Calculated properties

Compound & Space group & System & measured & Method & Remark & Result \\
\hline
TaVO$_4$ & Cmmm, no. 65 & - & - & CHGNet 0.3.0 (machine-learned potential) & - & volume 11.5 Å³/atom \\
ZrSSe & P3m1, no. 156 & - & - & optB88-vdW & - & elastic constant C33 39.90 GPa; elastic constant C44 10.41 GPa \\
tetragonal ZrO$_2$ & - & - & volume = 11.13 Å³/atom (diffraction) & AM05 & - & volume 11.2 Å³/atom \\
ordered Ta$_{0.5}$Nb$_{0.5}$P & Pc, no. 7 & +0.75% biaxial strain in the (001) plane & - & DFT (LDA) & - & volume 15.5 Å³/atom \\
P$_2$Te$_3$ & P2$_1$/c, no. 14 & - & - & PBE+D3(BJ) & - & density 5.248 g/cm³; mean distance to the nearest neighbour 2.557 Å; lattice constant a 5.409 Å; lattice constant b 16.61 Å; lattice constant c 6.798 Å; β of the conventional cell 112.9 ° \\
Sc$_2$GaAlO$_6$ & P$\bar{6}$m2, no. 187 & - & - & SCAN & - & hole mass (harmonic mean over directions) 1.181 m_e \\
Al$_4$TeSe$_2$S & P3m1, no. 156 & - & - & PBE0@PBE & - & calculated band gap 1.85 eV \\
YSc4AlN6 & Cm & - & - & DFT-r2SCAN & - & volume 11.6 Å³/atom \\
C14 TaCo2 & P63/mmc & spins ferromagnetic & - & DFT-PBE & - & magnetic moment 0.24 μB/atom \\
3R-MoS$_2$ & R3m, no. 160 & - & bulk modulus = 49 GPa (3-layer polytype, powder, 300 K, synchrotron X-ray diffraction) & DFT (LDA) & - & bulk modulus 67 GPa \\
NaIn$_3$ & Pm$\bar{3}$m, no. 221 & on the lattice of NaPb3 & - & DFT (LDA) & doubtful: the k-mesh, or the interpolation on it, may be too coarse & density of states within about 0.2 eV of the Fermi level 0.535 states/eV per atom \\
Zn$_2$PI & R3m, no. 160 & - & - & PET-MAD-S 1.6+D3(BJ) (machine-learned potential) & - & bulk modulus 38 GPa \\
ordered Cd$_{0.5}$Hg$_{0.5}$S & P$\bar{4}$m2, no. 115 & - & - & DFT-PBEsol & - & volume 25.2 Å³/atom \\
Hf3InN4 & Pm-3m & - & - & DFT-PBE & - & shear modulus (Hill average) 110.9 GPa; Young's modulus (Hill average) 285.9 GPa; elastic constant C11 442.0 GPa; elastic constant C12 118.3 GPa; elastic constant C44 85.70 GPa; Poisson's ratio (Hill average) 0.289 \\
NaCoVO4 & Cmcm & - & - & PBE+U & - & volume 12.4 Å³/atom \\
LaYO$_3$ & P$\bar{3}$m1, no. 164 & - & - & GW (G0W0 from PBE) & - & calculated band gap 5.79 eV \\
TbCo8Si3 & C2/c & - & - & DFT-PBE & - & formation energy -0.43 eV/atom \\
Pb$_2$FeNbO$_6$ & P4/mmm, no. 123 & +4.5% shear strain between [001] and [100] & - & DFT-PBEsol & - & magnetic moment 0.33 μB/atom \\
Al$_3$P$_2$As & Imm2, no. 44 & - & - & DFT-PBE & - & hole mass (harmonic mean over directions) 0.308 m_e; shear modulus (Hill average) 45.70 GPa; Young's modulus (Hill average) 114.4 GPa; Poisson's ratio (Hill average) 0.252; Vickers hardness (empirical estimate) 6.900 GPa \\
zincblende VN & F$\bar{4}$3m, no. 216 & - & - & TPSS & - & magnetic moment 0.47 μB/atom \\
Al3TaO7 & Cmmm & - & - & DFT-PBEsol & - & calculated smallest direct gap 1.474 eV \\
Mg2CdZn2Te5 & Imm2 & +1.5% biaxial strain in the (010) plane & - & DFT (LDA) & - & calculated smallest direct gap 1.133 eV \\
ordered Zr$_{0.5}$Hf$_{0.5}$O$_2$ & P$\bar{4}$m2, no. 115 & at 3 GPa & - & PET-OMAD-S (machine-learned potential) & without LO-TO splitting & highest zone-center phonon 653 cm-1 \\
HfSnO$_4$ & Cmmm, no. 65 & -2.25% biaxial strain in the (001) plane & - & PET-OMat-S (machine-learned potential) & - & energy relative to the unstrained cell 13.22 meV/atom; mean in-plane stress, positive in tension -7.572 GPa \\